Calculated properties

compound & symmetry & theory & cell volume per atom [Å3/atom] & experimental value \\
\hline
Ca2FeTa2O8 & C2/c & r2SCAN+U & 12.5 & - \\
Mg2Ag3Ga2 & Immm & r2SCAN meta-GGA & 18.0 & - \\
tetragonal BaPd$_2$SbSn & P4/nmm, no. 129 & r2SCAN meta-GGA & 24.4 & - \\
tetragonal Ca$_2$CuGe$_4$Ru$_3$ & P-4m2, no. 115 & r2SCAN meta-GGA & 17.9 & - \\
monoclinic Pa$_2$PuRb$_2$Se$_6$ & C2/m, no. 12 & r2SCAN+rVV10 & 34.2 & - \\
monoclinic Be$_2$Cl$_6$InRb & C2/c, no. 15 & r2SCAN+rVV10 & 27.7 & - \\
tetragonal KLaTe$_4$ & P4/nbm, no. 125 & r2SCAN+rVV10 & 35.6 & - \\
cubic Au$_2$CuMn & Fm-3m, no. 225 & r2SCAN meta-GGA & 15.5 & - \\
hexagonal BaFe$_2$Ga$_9$ & P6/mmm, no. 191 & r2SCAN meta-GGA & 17.8 & - \\
monoclinic F$_5$GaSn & C2/c, no. 15 & r2SCAN meta-GGA & 14.0 & - \\
monoclinic AlBe$_3$H$_9$ & Cc, no. 9 & r2SCAN meta-GGA & 8.4 & - \\
tetragonal Ni$_3$Pd & I4/mmm, no. 139 & r2SCAN meta-GGA & 11.7 & - \\
monoclinic C$_2$H$_{12}$Cl$_6$N$_6$Sn & C2/c, no. 15 & r2SCAN+rVV10 & 13.3 & volume 14.21 Å³/atom (298 K, diffraction) \\
CeNiV2O8 & P-3m1 & r2SCAN+U & 13.9 & - \\
monoclinic CTi$_3$Zn & C2/m, no. 12 & r2SCAN meta-GGA & 14.1 & - \\
cubic Fe$_3$Pd & Fm-3m, no. 225 & r2SCAN meta-GGA & 12.9 & Fe3Pd (Pm-3m): volume 13.91 Å³/atom (diffraction) \\
orthorhombic Cl$_{11}$NaPa$_2$ & Ibam, no. 72 & r2SCAN+rVV10 & 34.7 & - \\
cubic CCu$_3$Nb$_3$ & Fd-3m, no. 227 & r2SCAN meta-GGA & 13.7 & - \\
rhombohedral AsCsPo$_2$ & R-3m, no. 166 & r2SCAN+rVV10 & 37.8 & - \\
monoclinic Ag$_3$Cd$_2$O$_6$Pu & C2/m, no. 12 & r2SCAN meta-GGA & 15.8 & - \\
Ca2Pd4Si3 & Cmce & r2SCAN meta-GGA & 17.0 & - \\
monoclinic CeCsF$_6$Rb$_2$ & P2$_1$/c, no. 14 & r2SCAN+U & 23.4 & - \\
Zr2Ta3Rh & P63/mmc & r2SCAN meta-GGA & 19.3 & - \\
orthorhombic Cr$_2$V & Cmcm, no. 63 & r2SCAN meta-GGA & 12.8 & - \\